DFT results

HSE06 gives K4Au2PBi (Amm2) (-2% uniaxial strain along [100]) a lattice constant a of 6.530 Å, a lattice constant b of 10.34 Å, a lattice constant c of 7.712 Å, a density of 5.043 g/cm³, a mean distance to the nearest neighbour of 2.955 Å and a shortest distance from K to its first shell of neighbours of 3.424 Å.
r2SCAN predicts that WB2 (R-3m, no. 166) has a lattice constant a of 2.928 Å, a lattice constant c of 11.56 Å, a density of 11.92 g/cm³ and a mean distance to the nearest neighbour of 1.955 Å. When WB2 (hexagonal) is measured, the density is 12.75 g/cm³.
HSE06+D3 gives SiHF3 (P63) (at 2 GPa) a lattice constant a of 5.849 Å, a lattice constant c of 4.414 Å, a density of 2.187 g/cm³, a mean distance to the nearest neighbour of 1.523 Å and a mean distance from the F site to its first shell of neighbours of 1.579 Å.
r2SCAN+D3(BJ) gives TaNb2MoS8 (P-6m2, no. 187) a lattice constant a of 3.287 Å, a lattice constant c of 24.45 Å, a density of 5.219 g/cm³ and a mean distance to the nearest neighbour of 2.452 Å.
r2SCAN predicts that Sr2CuFeO3Se (P4/nmm, no. 129) has a lattice constant a of 3.943 Å, a lattice constant c of 15.99 Å, a density of 5.630 g/cm³ and a mean distance to the nearest neighbour of 2.223 Å. Measurements on Sr2CuFeO3Se (P4/nmm) find a = 3.938, c = 15.971 Å (300 K, synchrotron powder X-ray diffraction).
PBEsol predicts that Ti5VFe6 (Immm, no. 71) has a lattice constant a of 4.098 Å, a lattice constant b of 5.799 Å, a lattice constant c of 12.30 Å, a density of 7.105 g/cm³ and a mean distance to the nearest neighbour of 2.488 Å.
r2SCAN gives HfSi2O6 (C222, no. 21) (external pressure of 5 GPa) a lattice constant a of 5.098 Å, a lattice constant b of 9.599 Å, a lattice constant c of 5.906 Å, a density of 3.800 g/cm³, a mean distance to the nearest neighbour of 1.634 Å and a shortest distance from O to its first shell of neighbours of 1.595 Å.
r2SCAN gives La4Bi3Te (P2/c) (-1% biaxial strain in the (100) plane) a lattice constant a of 8.169 Å, a lattice constant b of 9.272 Å, a lattice constant c of 8.029 Å, a density of 7.573 g/cm³, a mean distance to the nearest neighbour of 3.285 Å and a shortest distance from Bi to its first shell of neighbours of 3.274 Å.
HSE06 gives Ru2P2SeS (P-1, no. 2) (P-1 atomic arrangement with 36% mixed pairs) a lattice constant a of 5.777 Å, a lattice constant b of 5.862 Å, a lattice constant c of 11.65 Å, a density of 6.780 g/cm³ and a mean distance to the nearest neighbour of 2.295 Å.
PBE+U predicts that Ba3Sr2V5O14 (P1, no. 1) has a lattice constant a of 5.800 Å, a lattice constant b of 5.808 Å and a lattice constant c of 11.95 Å.
HSE06 gives NaLiGeTeO6 (R3, no. 146) (+2% (0001) biaxial strain) a lattice constant a of 5.159 Å, a lattice constant c of 15.86 Å, a density of 4.446 g/cm³, a mean distance to the nearest neighbour of 1.957 Å, a shortest distance from Li to its first shell of neighbours of 1.968 Å and a longest distance from Li to its first shell of neighbours of 1.968 Å.
PBEsol predicts that Co3PtNi2 (P2/m, no. 10) has a lattice constant a of 4.373 Å, a lattice constant b of 2.544 Å, a lattice constant c of 6.126 Å, a density of 11.92 g/cm³, a mean distance to the nearest neighbour of 2.446 Å and a β of the conventional cell of 90.76 °.
r2SCAN predicts that Cd5OTe4 (I-4m2, no. 119) (-3.6% uniaxial deformation along [001]) has a lattice constant a of 4.546 Å, a lattice constant c of 28.86 Å, a density of 6.061 g/cm³, a mean distance to the nearest neighbour of 2.669 Å, a shortest distance from Cd to its first shell of neighbours of 2.337 Å and a longest distance from Cd to its first shell of neighbours of 2.812 Å.
r2SCAN gives Hf4CoNi3Ge4 (I-42m) (+1% biaxial strain in the (001) plane) a lattice constant a of 5.413 Å, a lattice constant c of 12.64 Å, a density of 11.12 g/cm³, a mean distance to the nearest neighbour of 2.543 Å, a shortest distance from Co to its first shell of neighbours of 2.446 Å and a longest distance from Co to its first shell of neighbours of 2.776 Å.
r2SCAN predicts that BaAlBr6 (Fm-3m) (at 1.5 GPa) has a lattice constant a of 11.06 Å, a density of 3.157 g/cm³, a mean distance to the nearest neighbour of 2.526 Å, a shortest distance from Br to its first shell of neighbours of 2.446 Å, a longest distance from Br to its first shell of neighbours of 2.446 Å and a change in volume of -6.507 %.
PBEsol gives CaEu2Al6Ge6 (P-31m, no. 162) (-3% (0001) biaxial strain) a lattice constant a of 7.051 Å, a lattice constant c of 7.130 Å, a density of 5.094 g/cm³, a mean distance to the nearest neighbour of 2.586 Å, a shortest distance from Al to its first shell of neighbours of 2.486 Å and a longest distance from Al to its first shell of neighbours of 2.623 Å.